Task: estimate the MACE-MPA-0 (machine-learned potential) result for a neutral missing As atom in MgNi4As2 (magnesium nickel arsenide) (#136) (28 atoms per supercell, pure elements as reference).
Answer: formation enthalpy 1.5 eV

Task: estimate the SOGGA11 result for P substituting for Se in CdAl2S3Se (P1) (1 in 5).
Answer: net spin magnetization integrated over the cell 1 Bohr magnetons and maximum local spin moment 0.345 Bohr magnetons

Task: estimate the r2SCAN meta-GGA result for intermetallic Mn2Ga2Sn (#164).
Answer: electronic DOS in a window of about ±0.2 eV centered on the Fermi energy 0.553 states/eV per atom, spin polarisation near the Fermi level -52.52 % and maximum local spin moment 2.631 Bohr magnetons

Q: What does r²SCAN+D3(BJ) give for Lu on the Ca site in Ca2Bi2Se5 (calcium bismuth selenide) (#164) (on 1 of 8 sublattice sites)?
A: The lattice parameter a is 4.185 Å, the lattice parameter c is 16.47 Å, the average of the 6 shortest interatomic distances from the doping site is 2.834 Å and the relative change in volume per atom is 0.324 %.

Task: estimate the GGA-PBEsol result for the (100) surface plane of Si4CGe3 (#121) (t_film = 13.1 Å).
Answer: WF 4.9 eV

Q: What does HSE06 hybrid DFT give for the (010) surface plane of intermetallic HfPt3Pd4 (#71) (t_film = 8.0 Å)?
A: The WF is 4.9 eV.

Task: estimate the vdW-DF-C09 result for the (101) surface plane of intermetallic Ta2Pt (#139) (t_film = 13.7 Å) (remark: doubtful: it includes the strain energy of another functional's geometry).
Answer: surface formation energy 3.2 J m⁻²

Task: estimate the PET-OMat-S (machine-learned potential) result for Sc4HfPd5 (P4/mmm).
Answer: average volume per atom 18 Å³ per atom

Task: estimate the HSE06 hybrid DFT result for Cs2BaCdAs2 (P-4m2).
Answer: theoretical E_gap 0.8 eV

Q: What does PET-MAD-S 1.6 (machine-learned potential) give for HfTi2Sb (hafnium titanium antimonide) (#63)?
A: The average volume per atom is 20 Å³ per atom.

Task: estimate the r2SCAN meta-GGA result for the (001) surface plane of intermetallic FeNi2 (#63) (t_film = 7.0 Å).
Answer: electronic DOS in a window of about ±0.2 eV centered on the Fermi energy 0.715 states/eV per atom, spin polarisation near the Fermi level -58.34 % and maximum local spin moment 3.293 Bohr magnetons

Task: estimate the OFR2 result for the (001) surface plane of NiGe (nickel germanide) (#129) (t_film = 19.2 Å).
Answer: WF 4.6 eV

Q: What does HSE06 hybrid DFT give for the (10-10) surface plane of Au3Bi5Sb (gold bismuth antimonide) (#157) (t_film = 5.9 Å) (remark: doubtful)?
A: The WF is 4.1 eV.

Q: What does r2SCAN meta-GGA give for Bi substituting for Ti in AlB2-type TiB2 (P6/mmm) (1 in 8)?
A: The lattice parameter a is 3.059 Å, the lattice parameter c is 3.396 Å, the average of the 12 shortest interatomic distances from the doping site is 2.561 Å and the relative change in volume per atom is 7.805 %.

Q: What does HSE12s give for As on the P site (9-fold site) in Mn3Ru3ZnP4 (manganese ruthenium zinc phosphide) (#187) (on 1 of 12 sublattice sites)?
A: The net spin magnetization integrated over the cell is 38.33 Bohr magnetons and the maximum local spin moment is 4.082 Bohr magnetons.

Task: estimate the DFT-LDA result for Cl on the O site (site 1 of 3) in IrS2O8 (#12) (on 1 of 24 sublattice sites) (remark: doubtful: the cells may be in different spin or electronic states, so their differences needn't come from the stated change).
Answer: net spin magnetization integrated over the cell 0.241 Bohr magnetons and maximum local spin moment 0.295 Bohr magnetons

Q: What does PET-OMat-S (machine-learned potential) give for a neutral Ge-on-Mn antisite (next to 3 Al, 2 Ge and 7 Mn) in Mn4AlGe (Pmc21) (24-atom cell, from the pure elements)?
A: The formation enthalpy is 0.5 eV.

Task: estimate the GGA-PBEsol result for rock salt neptunium monosulfide.
Answer: net magnetic moment μ 1.9 μ_B/atom

Task: estimate the GGA-PBEsol result for V3Cr4 (R-3).
Answer: electronic DOS in a window of about ±0.4 eV centered on the Fermi energy 0.831 states/eV per atom

Q: What does r2SCAN meta-GGA give for Ni substituting for Ti in tetragonal SrTiO3 (I4/mcm) (1 in 8)?
A: The substitution energy E_sub is 8.3 eV.

Task: estimate the HSE06 hybrid DFT result for the (110) surface plane of intermetallic HfTiMoNi (#216) (t_film = 8.8 Å).
Answer: theoretical E_gap 0.0 eV

Q: What does HSE06 hybrid DFT give for the (110) surface plane of intermetallic Sc2HfCu (#123) (t_film = 8.9 Å)?
A: The WF is 3.1 eV.

Task: estimate the r2SCAN meta-GGA result for intermetallic Ti5MnIr6 (#10) (remark: not the ground state).
Answer: lattice parameter a 4.511 Å, lattice parameter b 5.871 Å and lattice parameter c 6.790 Å

Task: estimate the GFN1-xTB (tight binding) result for Sn (Cmcm).
Answer: average volume per atom 37 Å³ per atom
In experiments on Sn (I41/amd), the volume is 27.06 Å³/atom (298 K, diffraction).